Calculated properties

Within evGW0@r²SCAN, a substitutional P impurity at the N site (PN) in pyrite-type GeN2 [Pa-3, no. 205] (1 out of 16) is found to have a theoretical widest band gap in the vicinity of the Fermi level of 2.876 eV and a theoretical energy gap between occupied and unoccupied states of 2.876 eV.
Within r²SCAN, neutral antisite Si on the Ge sublattice (SiGe) (site 3 of 6) in ordered Ge0.75Si0.25 [R3m, no. 160] (72-atom supercell) is found to have a theoretical widest band gap in the vicinity of the Fermi level of 0.715 eV and a theoretical energy gap between occupied and unoccupied states of 0.715 eV.
A substitutional As impurity at the B site (AsB) in low-pressure Mg3BN3 (1 out of 8) was studied in SG4, where its theoretical widest band gap in the vicinity of the Fermi level equals 0.819 eV and its theoretical energy gap between occupied and unoccupied states equals 0.819 eV.
Within LDA, a neutral He interstitial defect (He_i) in ordered Ge0.0625Si0.9375 [Amm2, no. 38] (32-atom supercell) is found to have a theoretical widest band gap in the vicinity of the Fermi level of 0.492 eV and a theoretical energy gap between occupied and unoccupied states of 0.492 eV.
Within r²SCAN, a substitutional Pb impurity at the In site (PbIn) in InAl2As3 [Cc, no. 9] (1 out of 8) is found to have a theoretical widest band gap in the vicinity of the Fermi level of 0.980 eV and a theoretical energy gap between occupied and unoccupied states of 0.000 eV.
A substitutional S impurity at the Te site (STe) in Sb2Se2Te [R3m, no. 160] (1 out of 7) was studied in HSE06+D3(BJ), where its theoretical widest band gap in the vicinity of the Fermi level equals 0.375 eV and its theoretical energy gap between occupied and unoccupied states equals 0.375 eV.
Within DD-r²SCANH, ordered In0.75Al0.25P0.5As0.5 [Amm2, no. 38] is found to have a theoretical widest band gap in the vicinity of the Fermi level of 1.460 eV and a theoretical energy gap between occupied and unoccupied states of 1.460 eV.
A substitutional Co impurity at the Mg site (CoMg) in ilmenite-type MgGeO3 [R-3, no. 148] (12.5% Co doping) was studied in HSE06, where its theoretical widest band gap in the vicinity of the Fermi level equals 4.733 eV, its theoretical energy gap between occupied and unoccupied states equals 4.733 eV, its net μ_spin per cell equals 3 μB and its max. atomic spin moment ms equals 2.670 μB. In the lab, undoped MgGeO3 (Pbca) shows an optical gap of 5.68 eV (polycrystal, 295 K, diffuse reflectance).
A substitutional Si impurity at the Al site (SiAl) (site 2 of 2) in ordered In0.25Ga0.25Al0.5P [I-4, no. 82] (1 out of 10) was studied in SCAN+rVV10, where its theoretical widest band gap in the vicinity of the Fermi level equals 1.881 eV and its theoretical energy gap between occupied and unoccupied states equals 0.000 eV.
Neutral antisite I on the Ge sublattice (IGe) in KGeO6I [P312, no. 149] (54-atom supercell) was studied in LDA (remark: doubtful: the moment doesn't fit the electron count, so bands are partly filled on this k-mesh), where its theoretical widest band gap in the vicinity of the Fermi level equals 1.456 eV and its theoretical energy gap between occupied and unoccupied states equals 0.000 eV.
A neutral Br vacancy (VBr) (next to 1 Sc) in KNa2ScBr6 [R3, no. 146] (40-atom supercell) was studied in rSCAN, where its theoretical widest band gap in the vicinity of the Fermi level equals 3.720 eV and its theoretical energy gap between occupied and unoccupied states equals 0.018 eV.
Within evGW0@r²SCAN, a neutral O vacancy (VO) (site 3 of 4) in ordered Mg0.375Cd0.375Zn0.25O [C2/m, no. 12] (32-atom supercell) is found to have a theoretical widest band gap in the vicinity of the Fermi level of 2.008 eV and a theoretical energy gap between occupied and unoccupied states of 2.008 eV.
A substitutional Bi impurity at the Lu site (BiLu) in M-type LuTaO4 (1 out of 4) was studied in mBJ, where its theoretical widest band gap in the vicinity of the Fermi level equals 4.537 eV and its theoretical energy gap between occupied and unoccupied states equals 4.537 eV.
A substitutional Bi impurity at the Si site (BiSi) in post-perovskite MgSiO3 (25% Bi doping) was studied in LDA, where its theoretical widest band gap in the vicinity of the Fermi level equals 3.503 eV and its theoretical energy gap between occupied and unoccupied states equals 0.256 eV. As measured, undoped MgSiO3 (enstatite, Pbca) has a band gap of 8.8 eV (300 K, normal-incidence specular reflectance).
A neutral Se vacancy (VSe) in CdZn2SSe2 [I-4m2, no. 119] (30-atom supercell) was studied in HSE06, where its theoretical widest band gap in the vicinity of the Fermi level equals 2.339 eV and its theoretical energy gap between occupied and unoccupied states equals 2.339 eV.
Within N12, ordered TiPtGe0.75Si0.25 [Cm, no. 8] is found to have a theoretical widest band gap in the vicinity of the Fermi level of 0.820 eV and a theoretical energy gap between occupied and unoccupied states of 0.820 eV.